Computed values

Task: estimate the DFT (PBEsol) result for a vanadium dopant on a Zr site in ZrTaN2 in No. 187 (sublattice concentration 1/9).
Answer: substitution energy 1.44 eV

Q: What does DFT (PBEsol) give for AuCuSn2 in P-3m1?
A: The volume is 20.3 Å³ per atom.

Q: What does DFT (PBEsol) give for a neutral F vacancy in Na3PaF8 in No. 139 (supercell of 24 atoms)?
A: The theoretical widest gap near the Fermi level is 4.944 eV and the theoretical gap between filled and empty levels is 0.000 eV.

Q: What does DFT (PBEsol) give for PbAlGaO4 in No. 9 (remark: doubtful)?
A: The hole mass (harmonic mean over directions) is 1.486 m_e.

Q: What does HSE06@PBE give for Se in No. 5?
A: The theoretical band gap is 1.01 eV.
When Se (P3121) is measured, the band gap is 1.74 eV.

Task: estimate the WC result for an ultrathin sheet of Cu3Bi2 in No. 164 (1-layer) (remark: doubtful).
Answer: density of states within about 0.2 eV of the Fermi level 0.346 states/eV per atom

Task: estimate the MACE-MPA-0+D3(BJ) (machine-learned potential) result for Zn4SnSiO8 in F-43m.
Answer: Poisson's ratio (Hill average) 0.373, longitudinal speed of sound in a polycrystal 6.293 km/s, transverse speed of sound in a polycrystal 2.836 km/s and elastic Debye temperature 429.2 K

Q: What does SevenNet-l3i5 (machine-learned potential) give for Na4MgCdCl8 in No. 10?
A: The bulk modulus is 24 GPa.

Task: estimate the DFT (PBEsol) result for Ni2Cu3(001) surface in No. 71 (18.6 Å slab) (remark: doubtful).
Answer: density of states within about 0.2 eV of the Fermi level 0.836 states/eV per atom

Q: What does DFT (PBEsol) give for LuH3O3 in No. 173?
A: The lattice constant a is 6.150 Å and the lattice constant c is 3.420 Å.

Q: What does DFT (PBEsol) give for a neutral O vacancy in KPd2O3 in No. 166 (24-site supercell, all Δμ = 0 relative to the elemental phases)?
A: The formation energy is 2.26 eV.

Q: What does r²SCAN+D3(BJ) give for AsP in R3m?
A: The volume is 18.7 Å³ per atom.

Task: estimate the PET-OMat-S (machine-learned potential) result for Pt9AuHg2P2 in No. 8 (close dopant pair).
Answer: interaction energy of the pair (negative for attraction) 0.411 eV

Task: estimate the DFT (PBEsol) result for MgF2 in Pa-3.
Answer: volume 10.0 Å³ per atom
When MgF2 (P42/mnm) is measured, the volume is 10.88 Å³/atom (diffraction).

Task: estimate the DFT (PBEsol) result for a neutral Al vacancy (next to 3 As and 1 Sb) in Al3PAsSb in No. 156 (supercell of 24 atoms).
Answer: mean outward shift of the defect site's first shell of neighbours -0.278 Å and largest shift of a host atom 0.540 Å

Task: estimate the DFT (PBE) result for the (11-20) surface of MgCdZnTe3 in P3m1 (9.1 Å film).
Answer: electron affinity 3.69 eV